Computed values

* Sb3Se4Br (C2/m): HSE06@PBE calculated E_g^dir 1.268 eV
* hexagonal La2O3 (P-3m1): HSE06@PBE calculated E_g^dir 5.851 eV; vs experiment: La2O3 (C-form, Ia-3): optical gap = 5.6 eV (film, onset of strong absorption, UV absorption edge)
* rock-salt gallium nitride (Fm-3m): LAK calculated E_g^dir 3.447 eV; vs experiment: GaN (wurtzite, P63mc): band gap = 3.42 eV
* bismuth chloride (BiCl3), 2D form, biaxial in-plane strain ε = +2.4%: HSE06@PBE calculated E_g^dir 4.183 eV
* SnAl2GeO6 (R3), under biaxial strain of -1.2% in the (0001) plane: PBE0@PBE calculated E_g^dir 3.932 eV
* Sn2ZrTiO6 (Fm-3m): WC calculated E_g^dir 1.716 eV
* gallium(II) sulfide (GaS) (R-3m), under biaxial strain of +2.4% in the (0001) plane: r2SCANh calculated E_g^dir 1.775 eV; vs experiment: GaS (3-layer polytype, R-3m): band gap = 2.55 eV (film, room-temperature photoluminescence)
* hexagonal lithium peroxide (P6_3/mmc), under biaxial strain of +1.5% in the (0001) plane: DFT (PBEsol) calculated E_g^dir 2.177 eV; vs experiment: unstrained LiO (P63/mmc): optical gap = 3.0 eV (powder, 295 K, UV/Vis diffuse reflectance)
* ScInTe3 (P3m1): PBE+D3(BJ) calculated E_g^dir 0.538 eV
* HgMgS2 (P3m1): DFT (PBEsol) calculated E_g^dir 0.658 eV
* pyrochlore silver tantalate (Fd-3m), biaxially strained by +2.4% in the (110) plane, cell otherwise fixed: HSE06 hybrid DFT calculated E_g^dir 3.066 eV
* CdHgZnS3 (P3m1), under biaxial strain of -2.4% in the (0001) plane: PBE0 calculated E_g^dir 1.990 eV
* natisite-type lithium titanium silicate: HSEsol calculated E_g^dir 5.509 eV
* Ta3VO10 (Pm), under biaxial strain of +1.5% in the (001) plane: r2SCAN meta-GGA calculated E_g^dir 1.872 eV
* Cd3Se2Te (P3m1), +3% biaxial strain in the (0001) plane: GLLB-SC calculated E_g^dir 0.801 eV
* La2GeI2 (R-3m): LDA (VWN) calculated E_g^dir 0.335 eV
* Zn2SnGeO6 (R3): GW (G0W0@PBE) calculated E_g^dir 2.612 eV
* potassium lutetium sulfide (KLuS2) (R-3m): r2SCAN+rVV10 calculated E_g^dir 3.500 eV
* lithium tantalate (LiTaO3) (Cmcm): HSE06 hybrid DFT calculated E_g^dir 5.348 eV; vs experiment: LiTaO3 (R3c): smallest direct gap = 4.9 eV (298 K)
* CaSrNF (R3m), biaxially strained by +1% in the (0001) plane, cell otherwise fixed: HSE06@PBE calculated E_g^dir 2.905 eV
* Pb2STe (R-3m): SCAN calculated E_g^dir 0.790 eV
* rutile tin dioxide (P4_2/mnm): GW (G0W0@PBE) calculated E_g^dir 1.806 eV; vs experiment: band gap = 3.6 eV (tetragonal)
* CdTiAs2 (R3m): DFT (PBEsol) calculated E_g^dir 0.831 eV
* GeSi2N4 (Imma), under uniaxial strain of +1.2% in the [100] direction: GFN1-xTB (tight binding) calculated E_g^dir 1.222 eV